Calculated properties

LDA run on ordered Ta0.5Nb0.5C (C2/m) finished: N(E) within ~0.4 eV of E_F = 0.329 states/eV per atom
SCAN+rVV10 run on NaCl-type CdS, (111)-plane biaxial strain: +3.6% finished: volume per atom = 20.8 Å³/atom [lab value: unstrained CdS (F-43m): volume = 24.81 Å³/atom (diffraction)]
r2SCAN run on SrMgCoGa2 (P4/mmm), spins ferromagnetic (remark: doubtful: it includes the strain energy of another functional's geometry) finished: E_form = -0.26 eV atom⁻¹
PBEsol run on Ir2CdGa (Fm-3m) finished: K_0 = 224 GPa
r2SCAN run on BaSn (Cmcm) finished: E_form = -0.85 eV atom⁻¹
r2SCAN run on BaCdPCl (R3m), lattice fixed to that of BaSrPCl finished: isotropic shear modulus μ (Hill approximation) = 7.54 GPa, E_VRH = 18.35 GPa, stiffness matrix element C11 = 59.71 GPa, stiffness matrix element C12 = 11.55 GPa, stiffness matrix element C13 = 1.49 GPa
rVV10 run on C6H8Al2O4 (P-1), +2% [001] uniaxial strain (remark: doubtful) finished: harmonic mean of the directional hole effective masses = 1.252 m0
PBEsol run on Y2ScBiS6 (C2/m), lattice fixed to that of Y2LuScS6 (remark: doubtful: the gap is so narrow that the bands may be inverted) finished: conduction-band effective mass = 0.33 m0
LDA+U run on Sr3MgO (Pm-3m) finished: K_0 = 38 GPa
PBEsol run on In6PSb5 (Pmmm) finished: E_form = 0.10 eV atom⁻¹
MACE-MPA-0 (machine-learned potential) run on HfZrIr2Co2Tl2 (P-4m2) finished: volume per atom = 16.8 Å³/atom
r2SCAN run on double perovskite LiLa2RuO6, +2% strain along [100], no Poisson relaxation finished: net spin moment = 0.30 μ_B/atom
PET-OMat-S (machine-learned potential) run on Ta2MnIn (P4/mmm) finished: K_0 = 155 GPa
PBEsol run on Mo2CoB2 (Immm) finished: calculated band-gap energy = 0.00 eV
TASK run on WO2 (Pbca) finished: N(E) within ~0.4 eV of E_F = 0.271 states/eV per atom
PBEsol run on Ta6V2Au (Immm) (remark: without LO-TO splitting) finished: highest optical phonon frequency at Γ = 235 1/cm